Computed values

According to r2SCAN, CaAs (P-62m) (-0.5% uniaxial strain along [0001]) (remark: doubtful: the gap is so narrow that the bands may be crossed or inverted) has a computed band gap of 0.11 eV. At the HLE17 level, CdPbSeTe (P4/nmm, tetragonal) (in the CdHgSeTe lattice) shows a computed band gap of 0.00 eV. At the HSE06 level, Al4Ga2P3Sb3 (P-4m2, tetragonal) (biaxially strained by -3.6% in the (001) plane) shows a computed band gap of 0.86 eV. According to HSE12s, Cr2Se2ClI (Pmm2) (+3% biaxial strain in the (001) plane) has a computed band gap of 1.09 eV. According to r2SCAN, AgZnNbO4 (I-4) (on the lattice of AgZnVO4) has a computed band gap of 2.38 eV. At the evGW@r2SCAN level, C8H6F3NO (P-1, triclinic) (at p = 4.5 GPa) shows a computed band gap of 6.01 eV. At the HISS+SOC level, Hf6Bi2As (P-62m) shows a computed band gap of 0.00 eV. At the LDA level, NbCuAl (Imma) (on the lattice of ZrCuAl) shows a computed band gap of 0.00 eV. At the AM05 level, NbCr6Mo (P4/mmm) (+3.38% shear strain between [100] and [001]) shows a computed band gap of 0.00 eV. According to r2SCAN+rVV10, CoNi3 (P-6m2, hexagonal) has a computed band gap of 0.00 eV. According to HSE06, Mg4MnSe4Te (I-4) has a computed band gap of 3.04 eV. At the r2SCAN level, AlK2O6Ta (Fm-3m, cubic) (-3% strain applied along the [001] axis) shows a computed band gap of 0.00 eV. According to HSE12s, NbW2Al (P4/mmm) (P4/mmm order with 33% unlike pairs) has a computed band gap of 0.00 eV. At the PBEsol level, Al4Cu2Rh (Cmmm, orthorhombic) (biaxially strained by +2% in the (001) plane) shows a computed band gap of 0.00 eV. According to RS-DDH, Li2Ga2O3Te (C2) has a computed band gap of 3.56 eV. At the PBEsol level, rocksalt mercuric selenide (Fm-3m, cubic) (initially in the B1 phase) shows a computed band gap of 0.00 eV. As measured, HgSe (F-43m) has a band gap of 0.0 eV (zero-gap material). According to r2SCAN, β-bismuth niobate (biaxially strained by +0.5% in the (010) plane) has a computed band gap of 3.07 eV. In experiments on unstrained BiNbO4 (P-1), the band gap is 3.36 eV (powder, diffuse reflectance). At the TASK level, quicklime shows a computed band gap of 5.29 eV. Experimentally, it has a band gap of 6.9 eV (direct, optical). At the LDA level, Pt3S4Se4Sn (P3m1, trigonal) (at p = 1 GPa) shows a computed band gap of 0.00 eV. According to LDA (VWN), Co4CuIn (F-43m, cubic) has a computed band gap of 0.00 eV. According to GW (G0W0@PBE), AgO2Rb5Se (P4/mmm, tetragonal) (in the Rb5AgO2Te lattice) has a computed band gap of 2.43 eV. According to HSE06+D3(BJ), CdO4Sn3 (I4mm, tetragonal) has a computed band gap of 0.86 eV. According to LDA, Hf5In3 (Cmmm, orthorhombic) has a computed band gap of 0.00 eV. At the HSE06 level, ordered Cs0.5Rb0.5AuS0.5Se0.5 (Amm2, orthorhombic) shows a computed band gap of 2.31 eV.